Computed values

Nb4CN3 in Pmm2 by DFT (r2SCAN) => density 8.032 g/cm³, mean distance to the nearest neighbour 2.230 Å, lattice constant a 2.864 Å, lattice constant b 5.963 Å, lattice constant c 5.154 Å, mean distance from the Nb site to its 6 nearest neighbours 2.238 Å
RhNiCu2 in Pmm2 by DFT (LDA) => computed band gap 0.00 eV
La3O4I in P4/mmm, at the lattice parameters of La3O4At by DFT (r2SCAN) => lowest optical phonon at the zone centre (negative if imaginary) 32.75 cm⁻¹, mean electronic relative permittivity 4.268, long-wavelength refractive index (mean over directions) 2.066, birefringence (extraordinary less ordinary index) -0.144
Ge3SiO8 in Pmmm by DFT (r2SCAN) => elastic Debye temperature 842.4 K
Cd4Al in Immm, on the lattice of Mg4Al by SCAN => computed band gap 0.00 eV
PbNa2Cl4 in Cmmm by WC => hole mass (harmonic mean over directions) 1.744 m_e
B3 magnesia by PET-MAD-S 1.6 (machine-learned potential) => mean lattice thermal conductivity at 300 K 111.4 W/(m K), mean lattice thermal conductivity at 300 K with a single isotope of each element 124.9 W/(m K); vs lab value: MgO (Fm-3m): thermal conductivity = 42 W/(m K) (ceramic, 293 K, commercial material)
barium yttrium oxide in Cmcm by DFT (r2SCAN) (remark: without LO-TO splitting) => highest zone-center phonon frequency 583 cm-1
Zr3SiSe in Cmcm by DFT (LDA) (remark: doubtful: it includes the strain energy of another functional's geometry) => formation energy -0.91 eV/atom
B2 ZnAu by DFT (LDA) => volume 14.9 Å³/atom; vs lab value: volume = 15.58 Å³/atom (diffraction)
GaInScN3 in P3m1, P = 12 GPa by PET-MAD-S 1.6 (machine-learned potential) => volume 10.5 Å³/atom
Fe2LaCaC2 in Imma by hybrid DFT (HSE06) => longitudinal speed of sound in a polycrystal 5.063 km/s, transverse speed of sound in a polycrystal 2.696 km/s, elastic Debye temperature 351.3 K
CaIn2O4 in Fd-3m, -2.4% biaxial strain in the (001) plane by DFT-PBEsol => computed smallest direct gap 2.059 eV; vs lab value: unstrained CaIn2O4 (orthorhombic, Pnma): band gap = 3.88 eV (powder, diffuse reflectance)
AlAuS2 in P4_2/m by DFT (LDA) => hole mass (harmonic mean over directions) 0.576 m_e
WNb2TiN4 in P3m1 by DFT (r2SCAN) (remark: doubtful) => phonon-limited resistivity at 300 K 76.9 μΩ cm
GaAlIn3BAs6 in Cm by DFT-PBEsol => volume 23.5 Å³/atom
HfAg2BaS4 in I222 by rev-vdW-DF2 => formation energy -1.26 eV/atom
Ta5NbC4 in P4/m, at 1.5 GPa by BEEF-vdW => volume 12.1 Å³/atom
Mg3Sc4Ir in P4/mmm by DFT-PBEsol => computed band gap 0.00 eV
ilmenite-type zinc metagermanate in R-3, -1.2% equibiaxial strain in (0001) by DFT-PBEsol => static dielectric constant 14.5
GaAl3Mo4Zr4 in Amm2, -1.2% equibiaxial strain in (001) by DFT (r2SCAN) => longest distance from Ga to its first shell of neighbours 2.870 Å, strain normal to the (001) plane 0.825 %
Ba2TiPtO6 in Fm-3m by mBJ (remark: doubtful) => mean electron effective mass 0.35 m_e
Fe5As in Cmmm by rMS-RPBEl => density of states within about 0.2 eV of the Fermi level 0.718 states/eV per atom, spin polarisation near the Fermi level -11.42 %, largest spin moment on one atom 2.464 μB
Ru7Mo in P-6m2 by DFT-PBEsol => phonon-limited resistivity at 300 K 11.6 μΩ cm